## L10 NiFe, external pressure of 6 GPa
r2SCAN meta-GGA results
calculated band gap: 0.00 eV

## rubidium bromide [Pm-3m], +1% (001) biaxial strain
DFT-LDA results
calculated band gap: 4.00 eV
measured: unstrained RbBr (NaCl structure, Fm-3m): band gap = 7.2 eV

## Al2PAs [R3m], -0.5% (0001) biaxial strain
HSE06@PBE results
calculated band gap: 2.01 eV

## Li2La2Ti3S10 [I4/mmm], external pressure of 4 GPa
DFT (PBE) results
calculated band gap: 0.00 eV

## boron nitride [P-6m2]
rev-vdW-DF2 results
calculated band gap: 4.29 eV
measured: optical gap = 6.04 eV (deep-UV cryogenic micro-photoluminescence of the exciton)

## CdZnSi2O6 [R3]
DFT (PBEsol) results
calculated band gap: 3.00 eV

## niobium pentoxide [Cmmm]
DFT (PBE) results
calculated band gap: 1.56 eV
measured: Nb2O5 (phase not stated): band gap = 3.4 eV (n-type)

## Al2PSb [R3m], (0001) biaxial strain, ε∥ = +1%, ε⊥ = 0
GW (G₀W₀@PBE) results
calculated band gap: 1.07 eV

## CoNiSi2 [P21], under uniaxial strain of -1% in the [100] direction
revPBE results
calculated band gap: 0.00 eV

## NbCl2I2 [Immm]
TPSS results
calculated band gap: 1.02 eV

## tungsten trioxide [Pm-3m], uniaxial strain ∥ [111]: +3%, transverse dimensions constant
PBE0@PBE results
calculated band gap: 2.71 eV
measured: unstrained WO3 (γ, monoclinic I): band gap = 2.6 eV (298 K)

## InGa2AlAs4 [Cm], under uniaxial strain of +1.5% in the [001] direction
HSE06 hybrid DFT results
calculated band gap: 1.43 eV

## VSnSe4 [P2/m], under uniaxial strain of +1.2% in the [001] direction
DFT-LDA results
calculated band gap: 0.00 eV

## WSSe [R3m], +0.75% (0001) biaxial strain
GW (G₀W₀@PBE) results
calculated band gap: 1.22 eV
measured: WSSe (R3m): optical gap = 1.84 eV (film, 1 layer, photoluminescence band centre)

## HfZr4O10 [I4/mmm], -1.5% (001) biaxial strain
DFT (PBE) results
calculated band gap: 3.21 eV

## BaSr2Sn3O9 [P4/mmm]
HSEsol results
calculated band gap: 2.29 eV